Calculated properties

formula  symmetry  system  functional  mean atomic volume [Å³ per atom]  expt.
AgInGa2C2  P-3m1  at p = 3 GPa  DFT-PBEsol  15.2  -
elemental sodium  Im-3m  at p = 2 GPa  r2SCAN+D3(BJ)  30.1  Na (Im-3m) at ambient pressure: volume 39.49 Å³/atom (293 K, diffraction)
Ca4BiAs  I4mm  -  DFT-PBEsol  29.4  -
mercuric telluride  F-43m  -  r2SCAN+SOC  35.4  volume 33.85 Å³/atom (diffraction)
Mg2CdZnO4  P4mm  -  RPBE  11.4  -
rock salt silver monofluoride  Fm-3m  -  optB88-vdW  15.4  volume 14.89 Å³/atom (diffraction)
SiGe  R3m  -  DFT-PBE  22.1  -
hcp magnesium metal  P6_3/mmc  -  DFT-PBEsol  22.5  volume 23.79 Å³/atom (diffraction)
Ta3WS8  Imm2  -  PBE+D3(BJ)  18.1  -
Y2Sc2AlN5  R3m  -  DFT-PBE  12.2  -
AlB4N5  R3m  -  DFT-PBE  6.9  -
MoCrB4  P6/mmm  +1.5% axial strain in the [1-100] direction  DFT-PBE  8.4  -
MgZnO2  P3m1  ordered, space group P3m1, 33% unlike pairs  DFT-PBEsol  11.9  -
sinoite (disilicon dinitride oxide)  -  +1.2% (010) biaxial strain  PBE+D4  12.1  unstrained Si2N2O (Cmc21): volume 11.82 Å³/atom (diffraction)
SnHfO2S  P4/mmm  at p = 4 GPa  DFT-PBEsol  16.3  -
HfSnO4  Pnc2  -  MACE-MPA-0 (machine-learned potential)  12.4  -
niobium(IV) telluride  R3m  -  rVV10  28.1  NbTe2 (C2/m): volume 26.20 Å³/atom (diffraction)
WMoSi4  P4/mmm  -  optB86b-vdW  13.6  -
MnFe7B4  Cmm2  -  PET-OMat-S (machine-learned potential)  9.1  -
rock salt titanium mononitride  Fm-3m  +1% axial strain in the [001] direction  DFT-r2SCAN  9.6  unstrained TiN (Fm-3m): volume 9.49 Å³/atom (diffraction)
LuAlZr2O7  Imma  -  DFT-PBEsol  11.9  -
LiAg2Sn  P4_2/mmc  -  DFT-PBEsol  17.8  LiAg2Sn (Fm-3m): volume 17.90 Å³/atom (293 K, diffraction)
HfSi3O8  C2  -0.8% axial strain in the [001] direction  PET-OMAD-S (machine-learned potential)  17.9  -
HfMoN2  P-6m2  -  DFT-PBEsol  12.4  -